GGA-PBEsol run on AuInNi (Imma) (remark: without LO-TO splitting) finished: maximum zone-center phonon frequency (no LO-TO splitting) = 254 cm^-1
LDA run on RbNaCdF6 (P312) (remark: doubtful: it relaxed to a cell whose proportions differ from the given one's by over 8%) finished: DOS near EF (about ±0.2 eV) = 1.186 states/eV per atom, isotropic shear modulus μ (Hill approximation) = 6.31 GPa, E_Hill = 17.67 GPa, C11 = 42.84 GPa, C12 = 36.63 GPa, C13 = 26.15 GPa
optB88-vdW run on Cl6HfLi2 (R-3), -3% [11-20] uniaxial strain finished: V/N = 21.7 Å³/atom
HSE run on CdCu2GeSe3Te (Cm) finished: calculated lowest direct bandgap = 0.807 eV
r²SCAN run on AsP2Ta3 (P-6m2) finished: E_f = -0.89 eV/atom
SOGGA run on AgCuO2 (C2/m) finished: V/N = 11.5 Å³/atom; vs expt.: AgCuO2 (R-3m): volume = 12.39 Å³/atom (diffraction)
HSE run on ordered Zn0.5Hg0.5O (C2/c) finished: calculated lowest direct bandgap = 2.359 eV
r²SCAN run on ZrTiPbO2 (Cmcm) (remark: doubtful; without LO-TO splitting) finished: maximum zone-center phonon frequency (no LO-TO splitting) = 589 cm^-1
r²SCAN run on K2PdS2 (Cmc21) finished: static k value = 8.5
HSE run on ordered Mg0.2Hg0.8S0.2Te0.8 (I-4m2), at p = 3 GPa finished: V/N = 31.0 Å³/atom
PET-OMat-S (machine-learned potential) run on Ru2ZrGe (P4/mmm) finished: V/N = 15.5 Å³/atom
HISS run on Ag2SiSTe2 (Cmc21) finished: calculated energy gap = 1.66 eV